Formula & Space group & System & Theory & Remark & V/N [Å3/atom] & measured \\
\hline
KBiZr2O6 & Pmm2 & +2.4% uniaxial strain along [010] & MACE-MPA-0 (machine-learned potential) & - & 15.3 & - \\
orthorhombic Sn₂Si & Imma & -0.5% uniaxial deformation along [010] & r2SCAN & - & 29.5 & - \\
FeSi-type RuSi & - & +3% uniaxial deformation along [111] & PBE & - & 13.5 & - \\
rhombohedral CsAuF₂ & R3̄m & - & LDA & doubtful: it relaxed to a cell whose proportions differ from the given one's by over 8% & 17.8 & - \\
tetragonal ordered Mg₀.₅Cd₀.₅SnO₂ & P4mm & - & LDA & - & 16.5 & - \\
CaGa2Al2 & C2/m & - & PBE & - & 21.1 & CaGa2Al2 (I4/mmm): volume = 20.16 Å³/atom (diffraction) \\
rhombohedral ordered Hf₀.₅Ti₀.₅O₂ & R3̄m & - & PBE & - & 10.2 & - \\
trigonal Pb₃S₂Se & P3̄m1 & (0001) biaxial strain, ε = -2% & PET-OMat-S (machine-learned potential) & - & 27.5 & - \\
tetragonal TiTaRu₂ & P4/mmm & - & MACE-MPA-0 (machine-learned potential) & - & 15.2 & - \\
trigonal ordered Cd₀.₇₅Mg₀.₂₅S₀.₅Se₀.₅ & P3m1 & - & MACE-MPA-0 (machine-learned potential) & - & 27.5 & - \\
cubic BaTiO₃ & Pm3̄m & +0.5% uniaxial deformation along [110] & PET-OMAD-S (machine-learned potential) & - & 12.6 & unstrained BaTiO3 (Pm-3m): volume = 13.61 Å³/atom (diffraction) \\
hexagonal Be₂AlN₂Cl & P6̄m2 & - & PBE & - & 9.6 & - \\